First-principles data

* MnCrTl2Cl6 (P4/mmm, No. 123), uniaxial [100] strain of -1%: PET-OMat-S (machine-learned potential) volume per atom 25 Å^3/atom
* Au4BaSb2 (R-3m, No. 166): revTPSS N(E) within ~0.2 eV of EF 0.253 states/eV per atom
* sodium arsenide (Fm-3m, No. 225), uniaxial [110] strain of -0.5%: SevenNet-0+D3(BJ) (machine-learned potential) (remark: without LO-TO splitting) ω_max(Γ) 186 cm⁻¹
* Bi2ZnCa2 (Ibam, No. 72): PBE volume per atom 31 Å^3/atom
* ordered AlAs0.8Sb0.2 (R3m, No. 160): GFN1-xTB (tight binding) volume per atom 22 Å^3/atom
* D022 GaMn3: LDA N(E) within ~0.2 eV of EF 1.053 states/eV per atom, avg. Fermi velocity vF 2.443 10⁵ m/s, spin polarisation of the electronic states near the Fermi level -41.19 %, maximum local spin moment 2.253 μB; vs experiment: ordered moment 3 μB (powder, for Mn, neutron diffraction)
* ordered CdS0.5Se0.5 (Cm, No. 8), Cm ordering, 50% unlike pairs: PET-OMAD-S (machine-learned potential) enthalpy of formation -0.6 eV/atom
* Al3Co (P4/mmm, No. 123): MACE-MPA-0 (machine-learned potential) enthalpy of formation -0.3 eV/atom; vs experiment: Al3Co (phase not stated): formation enthalpy -36.4 kcal/mol (298 K)
* orthorhombic perovskite SZO (Pnma, No. 62), uniaxial [010] strain of -3%: PBEsol volume per atom 13 Å^3/atom; vs experiment: unstrained SrZrO3 (Pnma): volume 13.79 Å³/atom (diffraction)
* ordered MoSe0.5S1.5, 2D slab, uniaxial ε = +0.8% along the shortest lattice translation: PBE computed direct gap Eg,dir 1.723 eV
* Hf2PbBaO6 (P4/mmm, No. 123): PBEsol lattice constant a 4.132 Å, unit-cell parameter c 8.259 Å, calculated density 9.392 g cm⁻³, average nearest-neighbour interatomic distance 2.231 Å
* MgB2H8 (P42nm), -0.5% biaxial strain in the (100) plane: r²SCAN reciprocal of the direction-averaged inverse hole effective mass 1.979 m_0, energy relative to the unstrained structure 0.117 meV per atom, average in-plane stress (σxx + σyy)/2 (tensile > 0) -0.216 GPa
* matlockite-type SrFCl (P4/nmm): PBE (remark: without LO-TO splitting) ω_max(Γ) 296 cm⁻¹
* Nb4Ta2C3 (P-3m1, No. 164), uniaxial [1-100] strain of +1.5%: rev-vdW-DF2 computed bandgap 0.0 eV
* wittichenite BiCu3S3: HSE06 computed bandgap 1.5 eV; vs experiment: optical gap 1.45 eV (approximate value)
* CrKCsF6 (F-43m, No. 216), keeping the CsKMoF6 lattice: LDA average nearest-neighbour interatomic distance 2.080 Å, average Cr-site bond length (6 nearest neighbors) 1.816 Å
* cinnabar (mercuric sulfide) (P3221, No. 154): PET-OMat-S+D3(BJ) (machine-learned potential) volume per atom 24 Å^3/atom; vs experiment: volume 23.55 Å³/atom (diffraction)
* cobalt monoboride (Cmcm, No. 63), uniaxial [100] strain of +2.4%: PET-OMat-S (machine-learned potential) lowest zone-center optical phonon frequency (negative if imaginary) 174.4 cm⁻¹
* Al2RuCo (P4/mmm, No. 123): PET-OMat-S (machine-learned potential) volume per atom 13 Å^3/atom
* ordered ZnSn0.5Si0.5O3 (R3, No. 146), (0001) biaxial strain, ε = +2.4%: rigid-ion Morse (force field) volume per atom 11 Å^3/atom
* 2H-SnS2 (P-3m1): PBE+D3(BJ) volume per atom 23 Å^3/atom
* Zn2CaAs2 (P-3m1, No. 164): HSE06@PBE computed direct gap Eg,dir 1.173 eV
* ordered In0.5GaAl0.5O3 (Cm, No. 8), uniaxial [010] strain of +1%: PBEsol me* 0.25 m_0
* W3Ge2Si4 (Fmm2), +0.8% biaxial strain in the (010) plane: r²SCAN longest Si–neighbour distance in the first coordination sphere 2.731 Å, lattice strain perpendicular to the (010) planes -0.267 %
* HgBa (Pm-3m, No. 221), (001) biaxial strain, ε = +1%: PBE+D4 N(E) within ~0.2 eV of EF 0.704 states/eV per atom, avg. Fermi velocity vF 6.603 10⁵ m/s, energy relative to the unstrained structure 1.254 meV per atom, average in-plane stress (σxx + σyy)/2 (tensile > 0) 0.505 GPa
* HfZr2N3 (P-3m1): r²SCAN volume per atom 12 Å^3/atom
* ordered Hf0.5Ti0.5O2 (I-4m2, No. 119), under 10 GPa: LDA (remark: doubtful) lowest zone-center optical phonon frequency (negative if imaginary) 95.28 cm⁻¹
* Al5Co2MnPtNi (Pm): r²SCAN N(E) within ~0.2 eV of EF 0.415 states/eV per atom, spin polarisation of the electronic states near the Fermi level 1.92 %, maximum local spin moment 1.940 μB
* GeSi2C3 (P63mc, No. 186): GFN1-xTB (tight binding) reciprocal of the direction-averaged inverse hole effective mass 1.054 m_0
* AlCuAg2 (I-4m2, No. 119): PET-MAD-S 1.6 (machine-learned potential) elastic constant C44 48.45 GPa, Poisson's ratio from the Hill-averaged bulk and shear moduli 0.399
* BiSnCuAu (P2/m, No. 10), uniaxial strain ∥ [010]: +1.6%, transverse dimensions constant: MACE-MPA-0 (machine-learned potential) energy relative to the unstrained structure 1.549 meV per atom, σ_uniaxial (tensile > 0) 1.333 GPa
* Ru7Pt3 (Amm2), -1.2% uniaxial strain along [001]: PBEsol N(E) within ~0.2 eV of EF 1.014 states/eV per atom, energy relative to the unstrained structure 2.858 meV per atom, σ_uniaxial (tensile > 0) -5.478 GPa